Calculated properties

- BInN2 (space group Cm), at 12 GPa: rev-vdW-DF2 length of lattice vector a 13.47 Å, unit-cell edge length b 2.745 Å, lattice parameter c 8.128 Å, mass density 6.364 g/cm3, average nearest-neighbor distance ⟨dNN⟩ 1.698 Å, mean distance between the In site and its first-shell neighbors 2.331 Å
- Hf2O8TiZr (space group P-42m): DFT-PBE length of lattice vector a 5.079 Å, lattice parameter c 5.091 Å, mass density 7.891 g/cm3, average nearest-neighbor distance ⟨dNN⟩ 2.005 Å
- In2Ir (space group Fddd): DFT-PBE length of lattice vector a 5.409 Å, unit-cell edge length b 9.958 Å, lattice parameter c 18.29 Å, mass density 11.38 g/cm3, average nearest-neighbor distance ⟨dNN⟩ 2.764 Å, minimum first-shell coordination distance d_min of Ir 2.731 Å
- SnSi4CGe4 (space group Imm2): DFT (r2SCAN) length of lattice vector a 3.805 Å, unit-cell edge length b 3.863 Å, lattice parameter c 27.30 Å, mass density 4.416 g/cm3, average nearest-neighbor distance ⟨dNN⟩ 2.308 Å
- AsPPbZn2 (space group P4mm): DFT-PBE length of lattice vector a 4.149 Å, lattice parameter c 7.011 Å, mass density 6.106 g/cm3, average nearest-neighbor distance ⟨dNN⟩ 2.612 Å
- ordered W0.5Mo0.5 (space group Cmmm), +2% biaxial strain in the (010) plane: DFT-PBE length of lattice vector a 3.234 Å, unit-cell edge length b 4.413 Å, lattice parameter c 4.582 Å, mass density 14.21 g/cm3, average nearest-neighbor distance ⟨dNN⟩ 2.735 Å, minimum first-shell coordination distance d_min of W 2.735 Å
- ordered Na0.25Li0.75H (space group Pmmm): DFT-PBE length of lattice vector a 2.979 Å, unit-cell edge length b 4.272 Å, lattice parameter c 6.052 Å, mass density 1.032 g/cm3, average nearest-neighbor distance ⟨dNN⟩ 2.053 Å, minimum first-shell coordination distance d_min of Li 1.998 Å
- AuInPdPt (space group Pmm2), +0.5% biaxial strain in the (001) plane: DFT-PBE length of lattice vector a 3.048 Å, unit-cell edge length b 3.847 Å, lattice parameter c 5.906 Å, mass density 14.71 g/cm3, average nearest-neighbor distance ⟨dNN⟩ 2.855 Å, minimum first-shell coordination distance d_min of Pd 2.859 Å
- TaNbN2 (space group Ama2), +0.8% biaxial strain in the (100) plane: DFT-PBE length of lattice vector a 5.767 Å, unit-cell edge length b 5.958 Å, lattice parameter c 10.32 Å, mass density 11.31 g/cm3, average nearest-neighbor distance ⟨dNN⟩ 2.237 Å, minimum first-shell coordination distance d_min of Ta 2.231 Å
- Mo6NaSe8 (space group R-3), at 4 GPa: DFT-PBEsol length of lattice vector a 9.231 Å, lattice parameter c 11.60 Å, mass density 7.160 g/cm3, average nearest-neighbor distance ⟨dNN⟩ 2.516 Å, minimum first-shell coordination distance d_min of Mo 2.493 Å, first-shell Mo bond distance (max.) 2.763 Å; vs observed: Mo6NaSe8 (R-3) at ambient pressure: a = 9.572, c = 11.716 Å (300 K, diffraction)
- O6Sc2SrZr (space group P21/c): DFT-PBEsol length of lattice vector a 10.22 Å, unit-cell edge length b 5.159 Å, lattice parameter c 5.555 Å, mass density 4.176 g/cm3, average nearest-neighbor distance ⟨dNN⟩ 2.015 Å, lattice angle β of the conventional cell 97.98 deg
- InN4Sc2Y (space group Pmm2), -2% biaxial strain in the (001) plane: DFT (r2SCAN) length of lattice vector a 3.225 Å, unit-cell edge length b 4.568 Å, lattice parameter c 6.647 Å, mass density 5.930 g/cm3, average nearest-neighbor distance ⟨dNN⟩ 2.256 Å, minimum first-shell coordination distance d_min of In 2.285 Å
- omeiite (As2Os), +1.5% biaxial strain in the (010) plane: DFT-PBEsol length of lattice vector a 5.509 Å, unit-cell edge length b 6.159 Å, lattice parameter c 3.055 Å, mass density 10.89 g/cm3, average nearest-neighbor distance ⟨dNN⟩ 2.446 Å, minimum first-shell coordination distance d_min of Os 2.446 Å; vs observed: As2Os (Pnnm): a = 5.412, b = 6.19, c = 3.013 Å (diffraction, on the paper's own axes); As2Os (omeiite, Pnnm): density 11.2 g/cm³ (298 K, calculated from cell of natural mineral, about 14% Ru on Os site, X-ray cell)
- In4PN3 (space group P-43m): DFT (LDA) length of lattice vector a 5.161 Å, mass density 6.429 g/cm3, average nearest-neighbor distance ⟨dNN⟩ 2.211 Å
- Al4GaInN6 (space group P3m1), +2.4% biaxial strain in the (11-20) plane: DFT-PBEsol length of lattice vector a 3.232 Å, lattice parameter c 15.94 Å, mass density 4.421 g/cm3, average nearest-neighbor distance ⟨dNN⟩ 1.938 Å, minimum first-shell coordination distance d_min of Al 1.902 Å, first-shell Al bond distance (max.) 1.960 Å
- TiMn2 (space group P63/mmc): DFT-PBEsol length of lattice vector a 4.672 Å, lattice parameter c 7.720 Å, mass density 7.179 g/cm3, average nearest-neighbor distance ⟨dNN⟩ 2.440 Å, minimum first-shell coordination distance d_min of Ti 2.741 Å, first-shell Ti bond distance (max.) 2.888 Å; vs observed: a = 4.831, c = 7.939 Å (MgZn2 type, X-ray diffraction)
- MgCd2O3 (space group P-3m1), -2% biaxial strain in the (0001) plane: DFT-PBE length of lattice vector a 3.178 Å, lattice parameter c 8.237 Å, mass density 6.851 g/cm3, average nearest-neighbor distance ⟨dNN⟩ 2.256 Å, minimum first-shell coordination distance d_min of Cd 2.347 Å, first-shell Cd bond distance (max.) 2.374 Å
- CuF6Na2Ni (space group P4mm): PBE+U length of lattice vector a 4.004 Å, lattice parameter c 7.968 Å
- N2SiZn (space group R3m), at 5 GPa: DFT (r2SCAN) length of lattice vector a 3.027 Å, lattice parameter c 15.42 Å, mass density 4.947 g/cm3, average nearest-neighbor distance ⟨dNN⟩ 1.763 Å, minimum first-shell coordination distance d_min of Si 1.636 Å, first-shell Si bond distance (max.) 1.636 Å
- B2Ba2CaO6 (space group C2/m): DFT-PBEsol length of lattice vector a 9.654 Å, unit-cell edge length b 5.424 Å, lattice parameter c 6.602 Å, mass density 4.784 g/cm3, average nearest-neighbor distance ⟨dNN⟩ 1.721 Å, lattice angle β of the conventional cell 119.8 deg; vs observed: a = 9.636, b = 5.432, c = 6.635 Å (crystal structure determination by diffraction, on the paper's own axes)
- S4SnZr (space group P2/m), at 1 GPa: PBE+D3(BJ) length of lattice vector a 5.607 Å, unit-cell edge length b 3.624 Å, lattice parameter c 6.369 Å, mass density 4.341 g/cm3, average nearest-neighbor distance ⟨dNN⟩ 2.548 Å, minimum first-shell coordination distance d_min of Zr 2.546 Å
- CsCl-type AlNi: DFT-PBEsol length of lattice vector a 2.863 Å, mass density 6.064 g/cm3, average nearest-neighbor distance ⟨dNN⟩ 2.479 Å; vs observed: a = 2.887 Å (B2 (CsCl type), stoichiometric), density 5850 kg/m³, or 5.85 g/cm³
- SrPbRu2O6 (space group I-42m), +1% biaxial strain in the (110) plane: DFT-PBEsol length of lattice vector a 5.500 Å, lattice parameter c 8.020 Å, mass density 8.120 g/cm3, average nearest-neighbor distance ⟨dNN⟩ 2.092 Å, minimum first-shell coordination distance d_min of O 1.967 Å, first-shell O bond distance (max.) 2.006 Å
- Ga3In3O12W (space group R3), +2% biaxial strain in the (0001) plane: DFT-PBE length of lattice vector a 9.660 Å, lattice parameter c 8.516 Å, mass density 6.727 g/cm3, average nearest-neighbor distance ⟨dNN⟩ 1.975 Å, minimum first-shell coordination distance d_min of In 2.099 Å, first-shell In bond distance (max.) 2.581 Å